First-principles data

sulvanite-type copper vanadium telluride, Ti at the vanadium position (Ti_V), 1 out of 4 by r2SCAN+D3(BJ) => energy of substitution -0.84 eV
Al2Cu2Ag [P4/mbm, #127] by PBEsol => D(E) averaged from about 0.4 eV below to about 0.4 eV above EF 0.270 states/eV per atom
R-phase bismuth ferrite, Mo at the Fe position (Mo_Fe), 1 out of 6 by MGGAC => net spin magnetization integrated over the cell 2 Bohr magnetons, max. atomic spin moment ms 4.069 Bohr magnetons
Al4AgNiCo2 [C2/m, #12] by r2SCAN => lattice parameter a 6.016 Å, lattice parameter b 11.99 Å, lattice parameter c 2.787 Å
RuSmGe [P4/nmm, #129] by PBEsol => cell volume per atom 20.4 Å³ per atom; vs experiment: RuSmGe (Pnma): volume = 19.11 Å³/atom (diffraction)
Ni5Ge [Cmmm] by PBEsol => net magnetic moment μ 0.12 μB per atom
Ni2C [I4/mcm] by PBEsol => D(E) averaged from about 0.4 eV below to about 0.4 eV above EF 0.543 states/eV per atom
CdHg3BeSTe4 [Pm] by HSE06 => orientationally averaged effective hole mass (harmonic average) 0.131 m_0, formation energy referenced to the R3m phases of Cd4BeSTe4 and Hg4BeSTe4 3.536 meV per atom
Ga2NP(010) surface [Cm, #8], 8.8 Å thick by PET-MAD-S 1.6 (machine-learned potential) => surface energy σ 0.67 J m⁻²
EuIrAl4Si2 [P4/mmm], La substituting for Eu, 1 in 4 by PBEsol => D(E) averaged from about 0.4 eV below to about 0.4 eV above EF 0.496 states/eV per atom, spin polarisation in the vicinity of the Fermi level 44.88 %, net spin magnetization integrated over the cell 20.21 Bohr magnetons, max. atomic spin moment ms 6.732 Bohr magnetons
SnPd2Sr5 [Fmmm, #69], neutral Sn-on-Pd antisite defect (Sn_Pd), 32 atoms per supercell by r2SCAN-L => D(E) averaged from about 0.4 eV below to about 0.4 eV above EF 0.549 states/eV per atom
Ag2PtY [I4/mmm, #139] by PET-OMAD-S (machine-learned potential) => Hill shear modulus 40.40 GPa, Young's modulus (Voigt–Reuss–Hill average) 108.3 GPa, c11 155.7 GPa, c12 113.4 GPa, c13 81.23 GPa, c33 157.5 GPa
Al6Cu2CoIr [P3m1, #156] by BLYP (remark: doubtful: it includes the strain energy of another functional's geometry) => formation energy -0.55 eV atom⁻¹
spinel germanium nitride by LDA (remark: doubtful: it includes the strain energy of another functional's geometry) => formation energy -0.33 eV atom⁻¹; vs experiment: Ge3N4 (phase not stated): formation enthalpy = -15.1 kcal/mol (298 K)
GaInSeTe [P3m1, #156], two-dimensional structure, 2-layer slab by rVV10 => cleavage energy 0.37 J m⁻²
SnCo7FeTa3 [R3m, #160] by r2SCAN (remark: doubtful: it includes the strain energy of another functional's geometry) => formation energy referenced to the R3m phases of Ta3Fe8Sn and Ta3Co8Sn 2.499 meV per atom